Computed values

Q: What does DFT-PBEsol give for CuInS2 (R3m) (remark: without LO-TO splitting)?
A: The maximum zone-center phonon frequency (no LO-TO splitting) is 332 cm^-1.
In experiments on CuInS2 (I-42d), the highest zone-centre phonon is 328 cm⁻¹ (infrared spectroscopy).

Task: estimate the PET-OMat-S (machine-learned potential) result for Au2HgSiTe4 (I-42m) (remark: without LO-TO splitting).
Answer: maximum zone-center phonon frequency (no LO-TO splitting) 304 cm^-1

Q: What does DFT-PBEsol give for ordered Ga0.5Al0.5BP2 (Amm2) (remark: without LO-TO splitting)?
A: The maximum zone-center phonon frequency (no LO-TO splitting) is 672 cm^-1.

Q: What does DFT-PBEsol give for Ba2IrZnO6 (Fm-3m) (under biaxial strain of +2% in the (001) plane, other dimensions fixed) (remark: not the ground state; without LO-TO splitting)?
A: The maximum zone-center phonon frequency (no LO-TO splitting) is 697 cm^-1.

Task: estimate the DFT-PBEsol result for ordered In0.5Ga0.25Al0.25N (R3m) (remark: without LO-TO splitting).
Answer: maximum zone-center phonon frequency (no LO-TO splitting) 763 cm^-1

Q: What does HSE06+D3 give for Sr2SCl2 (R-3m) (fixed Sr2SBr2 cell) (remark: without LO-TO splitting)?
A: The maximum zone-center phonon frequency (no LO-TO splitting) is 236 cm^-1.

Q: What does PET-MAD-S 1.6 (machine-learned potential) give for CdTl2Cl2 (I4/mmm) (remark: without LO-TO splitting)?
A: The maximum zone-center phonon frequency (no LO-TO splitting) is 141 cm^-1.

Q: What does PET-OMAD-S (machine-learned potential) give for LiSeSbS (Pm) (fixed LiSeAsS cell) (remark: without LO-TO splitting)?
A: The maximum zone-center phonon frequency (no LO-TO splitting) is 341 cm^-1.

Q: What does DFT-PBEsol give for Sc2Ni2Pb (Immm) (remark: without LO-TO splitting)?
A: The maximum zone-center phonon frequency (no LO-TO splitting) is 266 cm^-1.

Task: estimate the PET-OMAD-S (machine-learned potential) result for ordered Mg0.5Zn0.5Te (I-42d) (remark: without LO-TO splitting).
Answer: maximum zone-center phonon frequency (no LO-TO splitting) 254 cm^-1

Q: What does PET-OMat-S (machine-learned potential) give for NiAs-type IrSn (pressure: 1.5 GPa) (remark: without LO-TO splitting)?
A: The maximum zone-center phonon frequency (no LO-TO splitting) is 173 cm^-1.

Task: estimate the DFT-PBEsol result for NbCoNiAl (F-43m) (at 4.5 GPa) (remark: without LO-TO splitting).
Answer: maximum zone-center phonon frequency (no LO-TO splitting) 324 cm^-1

Q: What does DFT (r2SCAN) give for HfTaGaC (P-3m1) ((11-20) in-plane biaxial strain of +0.5%) (remark: without LO-TO splitting)?
A: The maximum zone-center phonon frequency (no LO-TO splitting) is 642 cm^-1.

Q: What does DFT-PBEsol give for MgPd2Zn3 (P6/mmm) (remark: without LO-TO splitting)?
A: The maximum zone-center phonon frequency (no LO-TO splitting) is 289 cm^-1.

Task: estimate the DFT-PBEsol result for YCo2Si2 (I4/mmm) (remark: without LO-TO splitting).
Answer: maximum zone-center phonon frequency (no LO-TO splitting) 416 cm^-1

Q: What does DFT-PBEsol give for InSbF6 (C2/m) (+2.25% shear strain between [100] and [010]) (remark: without LO-TO splitting)?
A: The maximum zone-center phonon frequency (no LO-TO splitting) is 537 cm^-1.

Q: What does PET-OMat-S+D3(BJ) (machine-learned potential) give for beta-cristobalite SiO2 (I-42d) (applied [110]–[001] shear of +3%) (remark: without LO-TO splitting)?
A: The maximum zone-center phonon frequency (no LO-TO splitting) is 1083 cm^-1.
Experiment gives unstrained SiO2 (P42/mnm) a highest zone-centre phonon of 966.2 cm⁻¹ (Raman).

Task: estimate the PET-OMat-S (machine-learned potential) result for PtCo4Pd (P2/m) (remark: without LO-TO splitting).
Answer: maximum zone-center phonon frequency (no LO-TO splitting) 283 cm^-1

Task: estimate the DFT (r2SCAN) result for ordered Cs0.2K0.4Rb0.4F (C2/m) (-3% axial strain along [001] at fixed cross-section) (remark: without LO-TO splitting).
Answer: maximum zone-center phonon frequency (no LO-TO splitting) 255 cm^-1

Q: What does DFT (r2SCAN) give for HfCuGe (P63/mmc) (remark: without LO-TO splitting)?
A: The maximum zone-center phonon frequency (no LO-TO splitting) is 281 cm^-1.

Task: estimate the EAM (force field) result for NiAg3 (Pmmm) (remark: doubtful: it relaxed to a cell whose proportions differ from the given one's by over 8%; without LO-TO splitting).
Answer: maximum zone-center phonon frequency (no LO-TO splitting) 197 cm^-1

Q: What does PET-OMat-S (machine-learned potential) give for MgZnSn (F-43m) (remark: without LO-TO splitting)?
A: The maximum zone-center phonon frequency (no LO-TO splitting) is 177 cm^-1.

Task: estimate the DFT-PBEsol result for NaBa4CuC2O10 (I-42m) (remark: without LO-TO splitting).
Answer: maximum zone-center phonon frequency (no LO-TO splitting) 1432 cm^-1

Q: What does vdW-DF-cx give for CaLi2InS4 (I-42m) (remark: doubtful: it relaxed to a cell whose proportions differ from the given one's by over 8%; without LO-TO splitting)?
A: The maximum zone-center phonon frequency (no LO-TO splitting) is 435 cm^-1.

Q: What does DFT (r2SCAN) give for ZrMo4 (R-3m) (remark: without LO-TO splitting)?
A: The maximum zone-center phonon frequency (no LO-TO splitting) is 249 cm^-1.

Q: What does DFT-PBEsol give for RbK4CuO2Te (P4/mmm) (remark: without LO-TO splitting)?
A: The maximum zone-center phonon frequency (no LO-TO splitting) is 627 cm^-1.

Task: estimate the DFT (r2SCAN) result for ordered Rb0.5Cs0.25K0.25AgSe (C2/m) (fixed Rb2CsKAg4Te4 cell) (remark: without LO-TO splitting).
Answer: maximum zone-center phonon frequency (no LO-TO splitting) 128 cm^-1

Q: What does hybrid DFT (HSE06) give for Au4AgIn (C2/m) (remark: without LO-TO splitting)?
A: The maximum zone-center phonon frequency (no LO-TO splitting) is 149 cm^-1.

Task: estimate the hybrid DFT (HSE06) result for Al7As2Sb5 (R3m) (remark: without LO-TO splitting).
Answer: maximum zone-center phonon frequency (no LO-TO splitting) 370 cm^-1

Q: What does DFT-PBEsol give for MgScHf (P4/nmm) (remark: without LO-TO splitting)?
A: The maximum zone-center phonon frequency (no LO-TO splitting) is 249 cm^-1.

Q: What does rVV10 give for WF3 (C2/m) (+2.4% biaxial strain in the (001) plane) (remark: without LO-TO splitting)?
A: The maximum zone-center phonon frequency (no LO-TO splitting) is 551 cm^-1.

Q: What does DFT-PBEsol give for Si4C3Ge (I-42m) (uniaxially strained by +0.5% along [110]) (remark: without LO-TO splitting)?
A: The maximum zone-center phonon frequency (no LO-TO splitting) is 734 cm^-1.